DFT results

DD-RSH-CAM with spin-orbit coupling gives CaZn2N2 [P-3m1] a calculated band gap of 2.06 eV. Experiment gives it a band gap of 1.98 eV (trigonal, isostructural to CaMg2N2, ceramic, 10 K, photoluminescence).
evGW0 predicts that MgSiH2F8 [P-1] has a calculated band gap of 14.18 eV.
r²SCAN+rVV10 predicts that RhTeCl [P2/m] has a calculated band gap of 0.00 eV. In experiments on RhTeCl (Cm), the band gap is 0.7 eV (295 K, transmission EELS onset).
G0W0 with spin-orbit coupling predicts that Lu3SeSF5 [P6_3mc] has a calculated band gap of 3.96 eV.
DFT (PBE) predicts that Y2IrCd [Fm-3m] has a calculated band gap of 0.00 eV.
r²SCAN+rVV10 gives CsCl·2H2O [P4mm] a calculated band gap of 6.06 eV.
DFT (PBE) gives CsBrCl2 [R-3m] a calculated band gap of 2.41 eV.
DD-r²SCANH with spin-orbit coupling gives Hg3C2H2 [I2_13] a calculated band gap of 5.54 eV.
hybrid DFT (HSE06) gives Si8SbAs [R3m] a calculated band gap of 0.87 eV.
DFT (r2SCAN) gives Sc3Mn3SiP2 [P-62m] a calculated band gap of 0.00 eV.
DFT (r2SCAN) gives PrMgCo4 [F-43m] (remark: 4f levels left out) a calculated band gap of 0.00 eV.
hybrid DFT (HSE06) gives β-TeI [C2/m] a calculated band gap of 1.36 eV. When it is measured, the band gap is 0.78 eV (β, single crystal, thermal gap from conductivity, electrical conductivity vs temperature).